| crystal | symmetry | case | experiment | method | remark | result |
|---|---|---|---|---|---|---|
| Ge5Si3 | P3m1 | neutral Si vacancy (site 1 of 3), 32-atom cell | - | GGA-PBEsol | - | average outward relaxation of the first-neighbor shell around the defect -0.259 Å; maximum host-atom displacement Δr_max 0.576 Å |
| In5As4Sb | #119 | (100) surface plane, 4.4 Å film | - | DFT-LDA | - | theoretical band gap 1.16 eV |
| SnGe2SeTe2 | #156 | neutral Sn-on-Ge antisite (6-fold site), 24-atom cell | - | GGA-PBE | - | average outward relaxation of the first-neighbor shell around the defect 0.076 Å; maximum host-atom displacement Δr_max 0.102 Å |
| orthorhombic GeSe | - | two-dimensional structure, 1 layer | GeSe (Pnma): electron affinity 4.27 eV (ionisation energy less the band gap) | DFT-LDA | - | electron affinity 3.90 eV |
| eta-AuSn4 | Ccce | (010) surface, 11.8 Å film | - | optB88-vdW | - | WF 4.23 eV |
| In2TeSe | #8 | - | - | r²SCAN+D3(BJ) | - | lattice parameter along the a axis 21.40 Å; cell parameter along the b axis 4.181 Å; cell length c 9.856 Å; density ρ 5.519 g/cm^3; average nearest-neighbor distance ⟨dNN⟩ 2.712 Å; conventional unit-cell parameter β 116.8 degrees |
| titanium silicide (TiSi) | #65 | - | TiSi (orthorhombic, Pnma): density 4.34 g/cm³ (printed as specific gravity) | GGA-PBEsol | - | lattice parameter along the a axis 3.607 Å; cell parameter along the b axis 4.135 Å; cell length c 3.789 Å; density ρ 4.464 g/cm^3; average nearest-neighbor distance ⟨dNN⟩ 2.616 Å; min. internuclear distance 2.616 Å |
| scandium aluminum indium nitride (Sc4AlInN6) | #65 | - | - | GGA-PBE | - | Hill shear modulus 136.6 GPa; Young's modulus E in the Hill approximation 331.8 GPa; maximum zone-centre vibrational frequency of the computational cell 602.0 1/cm |
| BiSbTe3 | R3m | sheet, 1 layer | - | PBE0@PBE | doubtful | electron affinity 3.84 eV |
| Li2TaNbO6 | R3 | neutral Li vacancy (site 2 of 2), 40-atom cell | - | GGA-PBEsol | - | average outward relaxation of the first-neighbor shell around the defect 0.109 Å; maximum host-atom displacement Δr_max 0.144 Å |
| MgSiO3 | #161 | neutral Si-on-Mg antisite, 40-atom cell, from the pure elements | - | GGA-PBEsol | - | energy of formation 5.53 eV |
| molybdenum vanadium silicide (MoV4Si3) | #140 | - | - | r2SCAN meta-GGA | - | density ρ 6.013 g/cm^3; average nearest-neighbor distance ⟨dNN⟩ 2.442 Å; lattice parameter along the a axis 9.386 Å; cell length c 4.814 Å; average distance d_avg from Mo to the 6 nearest atoms 2.520 Å |
| nickel thallium sulfide (Ni2TlS2) | #139 | (101) surface plane, 10.7 Å film | - | GGA-PBEsol | - | WF 4.88 eV |
| HFeSe2 | Pnnm | (010) surface, 8.9 Å film | - | GGA-PBE | - | WF 4.78 eV |
| BiSbScFeO6 | #146 | - | - | GGA-PBEsol | - | density ρ 6.711 g/cm^3; average nearest-neighbor distance ⟨dNN⟩ 2.026 Å; lattice parameter along the a axis 5.658 Å; cell length c 14.12 Å; average distance d_avg from Bi to the 6 nearest atoms 2.395 Å; average distance d_avg from Sb to the 6 nearest atoms 2.345 Å |
| beta-AlNi | - | - | formation enthalpy -28.3 kcal/mol (CsCl type, 298 K) | revPBE | - | formation enthalpy -0.66 eV/atom |